Calculated properties

vacancy-ordered double perovskite caesium zirconium chloride was studied in HSE06, where its theoretical smallest valence-to-conduction band gap at the same k-point equals 5.124 eV. As measured, Cs2ZrCl6 (Fm-3m) has an optical gap of 4.77 eV (nanostructure, UV-visible absorption onset).

Within r2SCAN, lead on the silver site in Ag2 K1 Rb1 Te2 (P3̄m1) (1 in 8) is found to have a net μ_spin per cell of 1 μB and a max. atomic spin moment ms of 0.347 μB.

Within SCAN+rVV10, a two-dimensional structure of Al2 Mg2 S3 Te2 (P3̄m1) (1 layer) is found to have an ionization potential of 5.53 eV.

Within WC, the (100) Ag4 Ba1 Sb2 surface (P4₂/mnm) (12.7 Å film) is found to have a N(E) within ~0.2 eV of EF of 0.284 states/eV per atom.

Within PBEsol, the (112̄0) Al2 Ga3 P4 Sb1 surface (R3m) (7.9 Å film) is found to have a surface energy σ of 0.73 J/m².

The (11-20) surface of YCr2O6 (P-31m) (9.8 Å film) was studied in HSE12s, where its ionization potential equals 7.74 eV.

MoFeGa (P-62m) was studied in optPBE-vdW, where its N(E) within ~0.4 eV of EF equals 0.572 states/eV per atom.

Cadmium on the aluminum site in Al3 Co1 Sc3 Sn2 (P31m) (1 in 9) was studied in rev-vdW-DF2, where its N(E) within ~0.4 eV of EF equals 0.413 states/eV per atom.